1. KFeO2 (potassium monoferrite) [P2_12_12_1]: r²SCAN+U maximum on-site magnetic moment 3.68 μ_B, saturation magnetization 0.00 T, energy of the lowest non-ferromagnetic order relative to the ferromagnetic state -306.6 meV per magnetic atom [measured: KFeO2 (Pbca): ordered moment 3.91 μB (for Fe, neutron powder diffraction)]
2. CrCoB8 [P2/m], no spin: r2SCAN meta-GGA formation energy per atom -0.15 eV atom⁻¹
3. Ca(OH)2·H2O [Pmc2_1]: r²SCAN+D3 magnetic moment 0.00 μB/atom
4. Rb2CuTaSe4 [Fddd]: DFT (PBE) magnetic moment 0.00 μB/atom
5. Lu4Fe3O12 [C2]: r²SCAN+U magnetic moment 0.11 μB/atom
6. Sn (elemental tin) [Cmce]: r2SCAN meta-GGA formation energy per atom 0.11 eV atom⁻¹ [measured: Sn (gray, Fd-3m): formation enthalpy -2.1 kJ/mol (298 K, relative to white Sn)]
7. Li3NbO4 (trilithium niobate) [P-3m1]: r2SCAN meta-GGA decomposition energy (negative if stable) 32 meV atom⁻¹
8. rutile ZnF2 [P42/mnm]: DFT (PBE) shear modulus G 34 GPa, E 91 GPa [measured: shear modulus 39.4 GPa]
9. NbNi6Al [P4/mmm]: r2SCAN meta-GGA formation energy per atom -0.37 eV atom⁻¹
10. Mn3Se4 [C2/m]: r2SCAN meta-GGA maximum on-site magnetic moment 4.23 μ_B, saturation magnetization 1.02 T, magnitude of the spin polarization at the Fermi level 100 %, energy of the lowest non-ferromagnetic order relative to the ferromagnetic state 17 meV per magnetic atom
11. zircon-type scandium orthovanadate [I4_1/amd]: r2SCAN meta-GGA cell volume per atom 11.7 Å³/atom [measured: volume 11.79 Å³/atom (296 K, diffraction)]
12. Sc2Sn [Pnma]: DFT (PBE) cell volume per atom 23.1 Å³/atom
13. LiMgGaH6 [P2/c]: r2SCAN meta-GGA density 1.95 g/cm^3, cohesive energy per atom 2.38 eV atom⁻¹
14. Tl2CdSnTe4 [I-42m]: DFT (PBE) formation energy per atom -0.31 eV atom⁻¹
15. Rb2FeO3 [Cmcm]: r²SCAN+U formation energy per atom -1.55 eV atom⁻¹
16. K5AuSb2 [R-3m]: HSE06 hybrid DFT calculated band gap Eg 1.58 eV
17. LiLuO2 [C2/c]: r2SCAN meta-GGA cell volume per atom 11.8 Å³/atom
18. Li2ReO3 [C2/m]: r²SCAN linear response, mean field Néel temperature in the mean-field approximation (linear response) 867 K
19. MnOF2·2H2O [C2/m]: r²SCAN+rVV10 calculated minimum direct band gap 1.57 eV
20. KI [Fd-3m]: DFT (PBE) magnetic moment 0.00 μB/atom
21. SrNi2B2 [Cmcm]: r2SCAN meta-GGA density 5.02 g/cm^3, decomposition energy (negative if stable) -48 meV atom⁻¹, cohesive energy per atom 5.09 eV atom⁻¹, N(EF) 0.34 per eV per atom
22. MgFeMo2O8 [C2/m]: r²SCAN+U calculated minimum direct band gap 1.74 eV
23. Hg2Fe3O2F7 [C2/m]: PBE+U maximum on-site magnetic moment 4.00 μ_B, saturation magnetization 0.00 T, energy of the lowest non-ferromagnetic order relative to the ferromagnetic state -158 meV per magnetic atom
24. KTiS2 [R-3m]: r²SCAN+rVV10 density 3.04 g/cm^3, cohesive energy per atom 4.61 eV atom⁻¹, N(EF) 0.278 per eV per atom